DFT results

- Al2InGa2As5 (Cm), -1.2% biaxial strain in the (010) plane: DFT (LDA) theoretical band gap 0.66 eV
- PbGe4Si (P3m1): MGGAC theoretical band gap 0.00 eV
- rhombohedral Sr2AsBr (R-3m): mBEEF theoretical band gap 2.13 eV
- orthorhombic RbAuS (rubidium gold sulfide) (Cmcm): hybrid DFT (HSE06) theoretical band gap 2.82 eV
- monoclinic PdP2 (palladium phosphide) (C2/c): HSEsol theoretical band gap 0.95 eV; vs measured: band gap = 0.65 eV
- BaCuAgSnGe (C2), on the lattice of BaAuAgSnGe: DFT (r2SCAN) theoretical band gap 0.00 eV
- Zr2PdSb3 (P-4m2): DFT (PBEsol) theoretical band gap 0.00 eV
- cubic CdS (F-43m): PBE0 theoretical band gap 2.70 eV; vs measured: band gap = 2.4 eV (zincblende, 300 K, direct)
- Mg4Zn2S4TeSe (Cm), +4.5% shear strain between [001] and [010]: DFT (LDA) theoretical band gap 2.39 eV
- PbZn3Se2Te2 (R3m): DFT (r2SCAN) theoretical band gap 0.74 eV
- hexagonal Sc3In4Si2 (scandium indium silicide) (P-62m): hybrid DFT (HSE06) theoretical band gap 0.00 eV
- orthorhombic CaHN (Pnma): DFT (LDA) theoretical band gap 1.85 eV
- cubic MgZn3O4 (magnesium zinc oxide) (P-43m), P = 6 GPa: hybrid DFT (HSE06) theoretical band gap 3.03 eV; vs measured: MgZn3O4 (alloy, P63mc): band gap = 3.83 eV (film, optical absorption)
- orthorhombic TeO2 (Pmc2_1): GLLB-SC theoretical band gap 5.51 eV; vs measured: TeO2 (α, P41212): optical gap = 3.75 eV
- trigonal KLiPdF6 (potassium lithium palladium fluoride) (P312): DD-RSH-CAM theoretical band gap 9.29 eV
- ScY2Ga2N5 (R3m): hybrid DFT (HSE06) theoretical band gap 2.47 eV
- monoclinic Ga2In2AsSbP2 (Pm), P = 2 GPa: vdW-DF-cx (remark: doubtful: the gap is so narrow that the bands may be crossed or inverted) theoretical band gap 0.02 eV
- orthorhombic CdCa2AsSb (Cmc2_1): optPBE-vdW theoretical band gap 0.73 eV
- rhombohedral Na4BaAs2 (sodium barium arsenide) (R-3m): vdW-DF-cx theoretical band gap 0.59 eV
- tetragonal SnGeO2 (P4/nmm), +2% [100] uniaxial strain, lateral dimensions fixed: rVV10 theoretical band gap 1.17 eV
- SrMg2Ti2O7 (Imm2), -3% uniaxial strain along [100]: RS-DDH theoretical band gap 4.45 eV
- rhombohedral CaTl2O2 (calcium thallium oxide) (R-3m): HSE06+D3(BJ) theoretical band gap 2.29 eV
- AgAl7 (Cmmm): HISS theoretical band gap 0.00 eV
- orthorhombic MgCd3As8 (magnesium cadmium arsenide) (C222): B1WC theoretical band gap 1.31 eV